Computed values

| formula | space group | case | observed | theory | remark | result |
|---|---|---|---|---|---|---|
| TlEuCl₃ | #167 | - | - | r2SCAN+rVV10 | - | calculated least direct gap 0.45 eV |
| CrBO₃ (chromium(III) borate) | #167 | - | - | HSE06 | - | calculated band gap 4.47 eV |
| Np₃Rh₃Ga₈ | #44 | - | - | r2SCAN | - | formation energy -0.65 eV/atom |
| Li₅Tc₃O₁₃ | #4 | - | - | r2SCAN | - | magnetic moment 0.00 μB/atom |
| SiCH₅Br | #36 | - | - | r2SCAN+D4 | - | volume 15.4 Å³/atom |
| CePO₄ (cerium orthophosphate) | #11 | - | - | r2SCAN+U | the magnetic order is undecided | largest atomic moment 0.94 μB; magnetisation 0.15 T; lead of parallel spins over the best other order 0.0 meV per magnetic atom |
| EuScO₃ | #161 | - | - | the Hubbard-I limit (on PBEsol, with multiplets scaled to measurement) | - | charge-transfer energy from the filled bands to the 4f shell 3.2 eV; valence of the lanthanide in the Hubbard-I limit 3 |
| H₂S₃O₄Cl₈ | #5 | - | - | r2SCAN+D4 | - | formation energy -0.64 eV/atom |
| FeGaO3 | R3m | - | FeGaO3 (phase not stated): density 5.53 g/cm³ (Ga(2-x)Fe(x)O3 with x about 1, orthorhombic) | r2SCAN+U | - | density 5.49 g/cm³ |
| MnFe₃B₄ | #6 | - | - | PBE | - | density 6.85 g/cm³; energy above competing phases -3 meV/atom; cohesive energy 5.86 eV/atom; states at Fermi level 0.58 per eV per atom |
| CeBr₃ (cerium tribromide) | #176 | - | - | r2SCAN+U | - | shear modulus 15 GPa; Young's modulus 39 GPa |
| PtS2 | P21/c | - | PtS2 (P-3m1): density 7.66 g/cm³ (298 K) | r2SCAN+D4 | - | density 7.27 g/cm³; energy above competing phases 53 meV/atom |
| CaPd₂AuSb | #129 | - | - | r2SCAN | - | volume 21.1 Å³/atom |
| NaAl₂F₇ | #59 | - | - | r2SCAN+rVV10 | - | magnetic moment 0.00 μB/atom |
| Ag3PS4 | C2 | - | Ag3PS4 (Pmn21): volume 21.32 Å³/atom (diffraction) | r2SCAN+rVV10 | - | volume 20.8 Å³/atom |
| LiLu₂TaO₆ | #146 | - | - | r2SCANh | - | calculated least direct gap 5.89 eV; density 8.36 g/cm³; energy above competing phases 50 meV/atom |
| Ba₂Rh₉In₇ | #183 | no spin | - | r2SCAN | - | volume 20.9 Å³/atom |
| KAg₂VS₄ | #3 | - | - | r2SCAN+rVV10 | - | density 3.47 g/cm³; energy above competing phases 28 meV/atom; cohesive energy 3.82 eV/atom |
| KY₂NiO₅ | #62 | - | - | r2SCAN+U | - | density 4.97 g/cm³; energy above competing phases 46 meV/atom |
| K₂GdInSe₄ | #121 | - | - | r2SCAN+rVV10 | - | magnetic moment 0.88 μB/atom |
| YbOCl (ytterbium oxychloride) | #166 | - | formation enthalpy -962.1 kJ/mol (powder, average of published experimental values) | r2SCAN | - | formation energy -3.07 eV/atom |
| In₂ZrBr₆ | #128 | - | - | PBE | - | density 4.24 g/cm³; energy above competing phases -19 meV/atom; cohesive energy 3.24 eV/atom |
| CsNi3F12 | P-3 | - | - | r2SCAN+U | - | formation energy -1.81 eV/atom |
| LiRuRhSb | P4/nmm | no spin | - | r2SCAN | - | volume 14.4 Å³/atom |
| Ba₄Fe₂Te₄Br₅ | #87 | - | - | r2SCAN+rVV10 | - | density 5.03 g/cm³; energy above competing phases 78 meV/atom; cohesive energy 4.07 eV/atom |
| Li₂CuO₂ (lithium cuprate) | #71 | - | - | PBE | - | calculated band gap 0.71 eV |
| AgNiCl₃ | #161 | - | - | r2SCAN | - | density 4.59 g/cm³; energy above competing phases 63 meV/atom; cohesive energy 3.12 eV/atom |
| CaB₂O₄ (calcium metaborate) | #60 | - | - | r2SCAN | - | magnetic moment 0.00 μB/atom |
| Cr₃Re₂C₃ | #187 | - | - | r2SCAN | - | magnetic moment 0.00 μB/atom |
| (PHClF)(PClF₂) | #1 | - | - | r2SCAN | - | density 1.78 g/cm³; energy above competing phases 100 meV/atom; cohesive energy 3.26 eV/atom |
| YSbTe | #129 | - | - | PBE | - | formation energy -1.12 eV/atom |
| Th₂TeBr₂ | #166 | - | - | r2SCAN+rVV10 | - | density 8.26 g/cm³; cohesive energy 5.10 eV/atom |